First-principles data

HSE06 run on LiCuO (lithium copper oxide) (C2/m) finished: computed widest gap near the Fermi level = 2.748 eV, computed gap between filled and empty levels = 2.748 eV
PBE run on monoclinic gallium(III) sulfide (Cc) finished: computed widest gap near the Fermi level = 1.585 eV, computed gap between filled and empty levels = 1.585 eV; vs lab value: band gap = 3.2 eV
PBE run on Ga2PAs (P3m1) finished: computed widest gap near the Fermi level = 0.750 eV, computed gap between filled and empty levels = 0.750 eV; vs lab value: Ga2PAs (alloy, F-43m): band gap = 2.0 eV (300 K)
HSE06@PBE run on Ge2SiN4 (I-42d), neutral silicon vacancy, 28-atom host supercell finished: computed widest gap near the Fermi level = 1.368 eV, computed gap between filled and empty levels = 1.332 eV, net spin moment of the cell = 4 μB, largest spin moment on one atom = 0.261 μB
PBE0 run on germania (GeO2) (Cmmm), boron-for-germanium substitution (site 2 of 2), +0.75% equibiaxial strain parallel to (110), B doping level 25% finished: computed widest gap near the Fermi level = 1.579 eV, computed gap between filled and empty levels = 1.423 eV, net spin moment of the cell = 1 μB, largest spin moment on one atom = 0.523 μB; vs lab value: undoped GeO2 (rutile, P42/mnm): band gap = 4.68 eV (10 K, optical absorption)
HSE06@PBE run on Bi2Sb2S3Te3, nanosheet finished: computed widest gap near the Fermi level = 1.407 eV, computed gap between filled and empty levels = 1.407 eV
PBE run on zinc-blende InP (F-43m), Sb substituting for P, 1 in 16 finished: computed widest gap near the Fermi level = 0.323 eV, computed gap between filled and empty levels = 0.323 eV; vs lab value: undoped InP (cubic (-43m), F-43m): band gap = 1.35 eV
PBEsol run on ZrTiSi2O8 (Pm), nitrogen-for-oxygen substitution (site 5 of 6), N doping level: 6.25% finished: computed widest gap near the Fermi level = 2.613 eV, computed gap between filled and empty levels = 0.656 eV
PBE run on LaAgO2 (lanthanum silver oxide) (P63/mmc), neutral oxygen vacancy, 32-atom host supercell finished: computed widest gap near the Fermi level = 1.665 eV, computed gap between filled and empty levels = 1.665 eV
PBE run on Ge2SSe3 (C2), arsenic-for-selenium substitution (site 1 of 2), As doping level: 8.33% (remark: doubtful) finished: computed widest gap near the Fermi level = 1.062 eV
HSE06@PBE run on Zn2SSe (P3m1) finished: computed widest gap near the Fermi level = 2.269 eV, computed gap between filled and empty levels = 2.269 eV
HSE06@PBE run on calcium cyanamide (CaCN2) (C2/m), with -0.5% equibiaxial strain applied parallel to (0001) finished: computed widest gap near the Fermi level = 4.883 eV, computed gap between filled and empty levels = 4.883 eV